| compound | symmetry | case | expt. | functional | result |
|---|---|---|---|---|---|
| Ca$_{2}$Sb$_{3}$AsP$_{2}$ | P1, triclinic | - | - | r2SCAN | average volume per atom 26.8 A^3/atom |
| ZnBaSi | P6$_{3}$/mmc, hexagonal | biaxial ε$_{∥}$ = -1.2%, (10-10) plane | - | PBEsol | near-Fermi-level density of states (DOS, window half-width ≈ 0.2 eV) 0.333 states/eV per atom; strain-induced change in total energy 2.454 meV per atom; half-trace of the in-plane stress tensor (compression negative) -1.240 GPa |
| MnGe2 | P4/mmm | spins alternating (100) planes | - | PBEsol | near-Fermi-level density of states (DOS, window half-width ≈ 0.4 eV) 0.818 states/eV per atom; maximum local spin moment 0.000 μ_B; total energy relative to the ferromagnetically initialized calculation 23.40 meV per Mn atom |
| α-rhombohedral boron | - | uniaxial strain ε = +0.8% along [11-20] | unstrained B (β-rhombohedral, R-3m): hole mass = 1.8 m_e | PBEsol | harmonic average of the effective mass of holes over crystal directions 0.281 m0; strain-induced change in total energy 0.404 meV per atom; longitudinal stress in uniaxial tension (+) or compression (−) 3.354 GPa |
| CsCl-type neptunium arsenide | - | - | - | PBEsol | heat of formation -0.35 eV atom⁻¹ |
| NaScAg2Cl6 | R3 | - | - | PBEsol | average volume per atom 23.1 A^3/atom |
| Ni$_{2}$Mg | Fd-3m, cubic | - | Ni2Mg (Ni2Mg type (C36), P63/mmc): formation enthalpy = -55.3 kJ/mol (298 K) | WC | heat of formation -0.22 eV atom⁻¹ |
| thallium lead iodide (TlPbI$_{3}$) | Cmcm, orthorhombic | biaxial ε$_{∥}$ = +3.6%, (001) plane | TlPbI3 (Cmcm): a = 4.625, b = 14.885, c = 11.857 Å (diffraction, on the paper's own axes); unstrained TlPbI3 (Cmcm): density = 6.44 g/cm³ (X-ray density from unit cell) | r2SCAN | a 4.829 Å; cell parameter along the b axis 15.78 Å; c 11.59 Å; crystallographic density D$_{x}$ 5.957 g/cm3; average nearest-neighbor distance 3.306 Å; minimum first-shell coordination distance d$_{min}$ of Pb 3.219 Å |